Calculated properties

compound  space group  system  measured  functional  remark  result
YIn(BO3)2  R-3, no. 148  -  -  r2SCANh  -  net magnetic moment μ 0.00 Bohr magnetons per atom
rhombohedral dysprosium oxide fluoride  -  -  -  HSE06+D3  -  cell volume per atom 12.8 A^3/atom
Nb15MoO40F  C2  -  -  r2SCAN  -  net magnetic moment μ 0.00 Bohr magnetons per atom
ScTiRu2  Fm-3m  -  -  r2SCAN, for the best-conducting or the mean polarisation  above a zero of ε1 at 1.20 eV that is too damped to count  first plasmon energy Ep (best-conducting or mean polarisation) 11.22 eV
CaMg2Bi2  P-3m1, no. 164  -  thermal conductivity = 2.91 W/(m K) (polycrystal, 295 K, less the electrons' part, measured total less Wiedemann-Franz electronic part)  Boltzmann equation in r2SCAN  -  proportion of κL due to wave-like phonon tunnelling at 300 K (Boltzmann equation, r2SCAN) 1.10 %; ratio of largest to smallest principal lattice thermal conductivity at 300 K from the phonon Boltzmann equation at the r²SCAN level 1.05; smallest principal value of the lattice thermal conductivity tensor at 300 K from the Boltzmann transport equation with r²SCAN 4.67 W/(m K); mean relative phonon linewidth at 300 K (BTE, r2SCAN) 1.49 %; average κL at 300 K (BTE, r2SCAN) 4.75 W/(m K)
Bi3InTe6  R3m  temperature: 300, bands: hse06, doping: 19  -  Boltzmann transport at a constant relaxation time (r2SCAN's bands fitted to HSE06's, with spin-orbit coupling)  -  CRTA Seebeck coefficient α at nh = 10¹⁹ cm⁻³ and T = 300 K 119 μV K⁻¹; conductivity mass of holes (p = 10¹⁹ cm⁻³, T = 300 K) 0.30 m0; Nv*K* (p-type, 10¹⁹ cm⁻³, 300 K) 1.3; power factor S²σ at optimal hole doping at 300 K for a relaxation time of 10 fs 2.1 μW/(cm K²); maximum p-type power factor along the best axis at 300 K (τ = 10 fs) 2.6 μW/(cm K²); p-type PF_best/PF_worst at 300 K and the optimal doping for the best axis 2.5
Ba3Sc2O6  I4/mmm, no. 139  -  -  HSE06  -  E_form -3.15 eV per atom
spinel mercury thioindate  -  -  smallest direct gap = 1.75 eV (optical reflection)  HSE06  -  computed min. direct gap 1.70 eV
Cu2CdGeSe3S  Cm, no. 8  -  -  strained cells' stresses (r2SCAN)  -  longitudinal (P-wave) modulus fed into AMSET 102 GPa
Cs2HgTe2  I4/mmm, no. 139  -  -  r2SCAN+rVV10  -  mass density 4.38 g/cc; energy relative to competing phases 80 meV atom⁻¹; cohesion energy 2.34 eV per atom
SrCrReO6  P312  -  -  r2SCAN  -  modulus of rigidity (G) 45 GPa; Young's modulus (Y) 118 GPa
tetragonal germanium oxide  -  -  electronic permittivity = 4.1 (in the basal plane)  r2SCAN  -  high-frequency dielectric constant ε∞ (r2SCAN) 3.99
Ta4N5  I4/m  -  -  PBEsol  -  cell volume per atom 11.0 A^3/atom
ordered Ta0.5Nb0.5O2  I41, no. 80  -  -  HSE06  -  computed Eg 1.22 eV
SnGeTe3 (0001) surface  P-31m, no. 162  -  -  r2SCAN+rVV10  -  workfunction 4.91 eV
InSb2Te4  R-3m, no. 166  -  -  r2SCAN+rVV10  -  a-axis plasma frequency 2.89 eV; unscreened plasma frequency along b 2.89 eV; ωp (E ∥ c) 2.79 eV; ωp (maximum over directions) 2.89 eV
U2Co3Si  P63/mmc  -  -  r2SCAN  -  modulus of rigidity (G) 85 GPa; Young's modulus (Y) 220 GPa
WBSe  R-3m  -  -  r2SCAN+rVV10  -  net magnetic moment μ 0.00 Bohr magnetons per atom
ErFe4B (11-20) surface  P6/mmm, no. 191  -  -  r2SCAN  -  γ_surf 2.33 J m⁻²
CuGa3As2Se2  P-4m2, no. 115  -  -  HSE06  -  cell volume per atom 22.6 A^3/atom
SrLa2O4  Fd-3m  -  -  r2SCAN  -  κL along a at 300 K (BTE, r2SCAN) 7.95 W/(m K); b-axis κl at T = 300 K obtained by solving the BTE with the r²SCAN functional 7.95 W/(m K); lattice thermal conductivity along the c axis at 300 K (BTE, r2SCAN) 7.95 W/(m K); phonon mean-free-path at a normalised accumulated thermal conductivity of 0.5 at 300 K (Peierls–Boltzmann equation, r²SCAN) 97.6 nm; isotropic average of the lattice thermal conductivity tensor at 300 K without isotopic disorder (phonon Boltzmann equation, r2SCAN meta-GGA) 7.96 W/(m K); four-phonon contribution to the total scattering rate of heat-carrying phonons at 300 K (BTE, r2SCAN) 4.5 %
Ca3CdO4  Pmmn, no. 59  -  -  r2SCAN+rVV10  -  mass density 3.87 g/cc; energy relative to competing phases 111 meV atom⁻¹; cohesion energy 5.11 eV per atom
Ti3B4  Immm, no. 71  -  -  r2SCAN  -  RMS Fermi velocity vF,rms 4.50 10⁵ m/s; a-axis plasma frequency 5.17 eV; unscreened plasma frequency along b 3.44 eV; ωp (E ∥ c) 3.21 eV
Na2VO3  C2/c, no. 15  -  -  HSE06  -  computed min. direct gap 3.02 eV
HfMoN  P-62m, no. 189  -  -  r2SCAN  -  E_form -0.29 eV per atom
Ba3Ru2TaO9  P63/mmc, no. 194  -  -  r2SCAN  -  cell volume per atom 13.5 A^3/atom
TiGeO4  I41/amd, no. 141  -  -  r2SCAN  -  bulk modulus 230 GPa
B2 ScCu  Pm-3m  -  -  r2SCAN  -  modulus of rigidity (G) 45 GPa; Young's modulus (Y) 116 GPa
Sc4CoPt (211) surface  I422, no. 97  -  -  r2SCAN  -  γ_surf 1.40 J m⁻²
RbZnAuS2  Cccm, no. 66  -  -  r2SCAN  -  mass density 5.43 g/cc; energy relative to competing phases 13 meV atom⁻¹; cohesion energy 3.22 eV per atom
GeTe2  I-42d  -  -  HSE06+D3  -  E_form 0.00 eV per atom
LaCrOSe2  Pnma  -  -  r2SCAN  the magnetic order is undecided  maximum local magnetic moment 2.49 Bohr magnetons; spontaneous magnetization 0.36 T; E(lowest non-FM order) − E(FM) 1 meV per magnetic atom